Computed values

As measured, MnSi0.5Ge0.5 (alloy, B20 cubic chiral, P213) has a saturation moment per atom of 0.5 μB (high-field magnetization). Calculations on GeMn2Si (P21) with r²SCAN yield a net magnetic moment of 1.03 μB per atom.

Calculations on VMoO5 (vanadyl molybdate) (P4/n) with r2SCAN+rVV10 yield a net magnetic moment of 0.14 μB per atom.

Calculations on Mn2GaAl (Pmmm) with PBE yield a net magnetic moment of 1.21 μB per atom.

With PBE, we obtain for CoRh(11-20) surface (P-6m2) (6.6 Å thin film) a net magnetic moment of 1.42 μB per atom.

Calculations on the (100) surface of NiFe (Pmmn) (7.5 Å film) with r²SCAN yield a net magnetic moment of 1.84 μB per atom.

Calculations on CoCu2(110) surface (C2/m) (9.4 Å thin film) with PBEsol yield a net magnetic moment of 0.54 μB per atom.

Calculations on monoclinic Cr3Te4(001) surface (6.1 Å thin film) with PBE yield a net magnetic moment of 0.80 μB per atom.

Calculations on the (001) surface of Cr2TiS4 (C2/m) (5.3 Å film) with PBEsol yield a net magnetic moment of 0.46 μB per atom.

With r²SCAN, we obtain for Ba4TiFeTa2O12 (I4/mmm) a net magnetic moment of 0.21 μB per atom.

With PBE, we obtain for Co2MnNi(110) surface (Pmm2) (4.1 Å thin film) a net magnetic moment of 1.95 μB per atom.

Calculations on GdGe2Y (Amm2) with PBEsol+U yield a net magnetic moment of 1.81 μB per atom.

Calculations on the (10-10) surface of Mn2NiO3 (P-3m1) (8.0 Å film) with PBE (remark: doubtful) yield a net magnetic moment of 1.45 μB per atom.